Simulation summary

formula; space group; case; functional; remark; computed band-gap energy [eV]; measured
GeSiO4; P63, No. 173; cell parameters taken from SnSiO4; HSE06@PBE; -; 5.25; -
Li2SO3; Cc, No. 9; -; r²SCAN; -; 5.37; -
SnSiO4; Pc, No. 7; +2% biaxial (001) strain at constant perpendicular cell length; HSE06@PBE; -; 4.23; -
YGe2SbTe5; P3m1, No. 156; uniaxial strain ε = +1.6% along [0001]; rev-vdW-DF2; -; 0.56; -
GaIn2P3; P3m1, No. 156; -; HSE06@PBE; -; 1.46; -
GeTiO4; Cmmm; on the lattice of GeSiO4; GW (G0W0 from PBE); -; 3.39; -
SnGeSi2O8; Immm, No. 71; -; HSE06@PBE; -; 4.40; -
awaruite (Ni3Fe); -; -; PBE; -; 0.00; -
AlInCu2O4; P2/m, No. 10; -; HSE03; -; 2.26; -
GaInN2; Pna21, No. 33; -; HSE03; -; 1.37; In0.5Ga0.5N (alloy, wurtzite, P63mc): band gap 1.75 eV (film, 295 K, optical absorption)
MoSSe; P-6m2, No. 187; under biaxial strain of +3% in the (0001) plane; GFN1-xTB (tight binding); doubtful: it relaxed to a cell whose proportions differ from the given one's by over 8%; 0.20; MoSSe (P3m1): optical gap 1.78 eV (film, 1 layer, 0 K, photoluminescence of the neutral exciton)
TiHf3S3Se5; P3m1, No. 156; cell parameters taken from Hf3ZrS3Se5; HSE03; -; 0.46; -
Ni2LuB2C; I4/mmm, No. 139; -; optB88-vdW; -; 0.00; band gap 0 eV (a metal, no gap)
BaK3Se2Br; P4/mmm, No. 123; -; B3LYP; -; 2.06; -
W3ZrSi4; Pmm2, No. 25; -; LAK; -; 0.00; -
ZrHf3O8; P-42m, No. 111; under biaxial strain of -1.2% in the (001) plane; LDA; -; 4.39; -
GaInAl2O6; R3, No. 146; under biaxial strain of -1% in the (0001) plane; PBE; -; 2.99; -
Zn2PbGeO6; R3; -; HSE06@PBE; doubtful: the step to a band edge, which was taken from another method's bands, may not hold here; 1.52; -
InSc5N6; P2/m, No. 10; +2.4% biaxial (001) strain at constant perpendicular cell length; PBEsol; -; 0.42; -
Mg2AsCl; P3m1, No. 156; under biaxial strain of +2.4% in the (0001) plane; HSE06@PBE; -; 2.13; -
GeSi4C5; P3m1, No. 156; +1% biaxial (0001) strain at constant perpendicular cell length; HSE06@PBE; -; 2.33; -
InRbTe2; I4/mcm, No. 140; -; HSE06@PBE; -; 1.84; -
InSe; I4/mcm; on the lattice of InTe; WC; -; 0.26; unstrained InSe (γ (InSe-I)): band gap 1.27 eV (298 K)
Ti4W3IrSi8; Pm; +3% uniaxial strain along [010]; PBE; -; 0.00; -